Simulation summary

Within r²SCAN-L, NiTeBr (P-1) is found to have a density of states within about 0.4 eV of the Fermi level of 0.837 states/eV per atom.
The (100) surface of YTaGe (P4/nmm) (10.0 Å film) was studied in DFT-PBEsol, where its surface energy equals 2.0 J/m².
The (010) surface of Ta2Ti3C5 (Immm) (8.7 Å film) was studied in DFT-PBEsol, where its density of states within about 0.2 eV of the Fermi level equals 0.220 states/eV per atom.
A neutral K interstitial in KAgZrF6 (P312) (pure-element reservoirs, 27-atom supercell) was studied in optB86b-vdW (remark: doubtful: it includes the strain energy of another functional's geometry), where its defect formation energy equals -2.2 eV.
LaRhGa4Si2 (P4/mmm) was studied in HISS, where its bulk modulus equals 107 GPa.
Within DFT-r2SCAN, the (11-20) surface of InAl4As4Sb (R3m) (6.2 Å film) is found to have a calculated smallest direct gap of 0.540 eV.
The (010) surface of Au3Sb2 (Pbam) (8.4 Å film) was studied in DFT-HSE06, where its work function equals 4.7 eV.
Within r²SCAN+rVV10, Pt substituting for Cu (site 1 of 3) in AuCu6Sn5 (P-6m2) (1 in 18) is found to have a density of states within about 0.4 eV of the Fermi level of 0.339 states/eV per atom.
A sheet of Nb3SBr7 (P3m1) (1 monolayer) was studied in TASK (remark: doubtful), where its electron affinity equals 4.9 eV.
A Mn-for-Sc substitution in delafossite ScCuO2 (R-3m) (on 1 of 13 sublattice sites) was studied in DFT-HSE06, where its calculated widest gap near the Fermi level equals 1.786 eV, its calculated gap between filled and empty levels equals 1.553 eV, its net spin moment of the cell equals 4 μB and its largest spin moment on one atom equals 3.825 μB. In experiments on undoped ScCuO2 (3-layer polytype, R-3m), the optical gap is 3.88 eV (powder, UV-vis absorption spectra).
Within vdW-DF2, a Ga-for-Zn substitution in Ti3WZn2 (P4/mmm) (on 1 of 8 sublattice sites) (remark: doubtful: it includes the strain energy of another functional's geometry) is found to have a substitution energy of -0.2 eV.
Within DFT-r2SCAN, a Ga-for-Sn substitution in Ta2V3Sn (P6_3/mmc) (doped with 16.7% gallium) is found to have a lattice constant a of 5.035 Å, a lattice constant c of 8.655 Å, a mean distance from the doped site to its 12 nearest neighbours of 2.756 Å and a change in volume per atom of -1.160 %.
Within DFT-HSE06, Sr6SnGeO2 (Imm2) is found to have a hole mass (harmonic mean over directions) of 0.108 m_e and an energy of mixing from Sr3GeO and Sr3SnO in the Imma structure of 4.463 meV/atom.
Within SevenNet-0 (machine-learned potential), CsSrCaO6I (R3) is found to have an elastic constant C44 of 26.29 GPa, a highest zone-centre vibration of the computed cell of 651.6 cm⁻¹, an energy of mixing from CsSr2O6I and CsCa2O6I in the R3 structure of -9.636 meV/atom, a Poisson's ratio (Hill average) of 0.319, a longitudinal speed of sound in a polycrystal of 4.649 km/s and a transverse speed of sound in a polycrystal of 2.399 km/s.
The neutral Si vacancy (site 4 of 5) in Zr2Ti6Si7Ge (Cm) (pure-element reservoirs, 32-atom supercell) was studied in DFT-PBEsol, where its defect formation energy equals 3.0 eV.
Within DFT-r2SCAN, the (010) facet of η-AuSn4 (Ccce) (d_slab = 5.9 Å) is found to have a mean distance to the nearest neighbour of 2.829 Å, a distance between the film's outermost nuclei of 2.872 Å and a shortest distance between two atoms of 2.829 Å.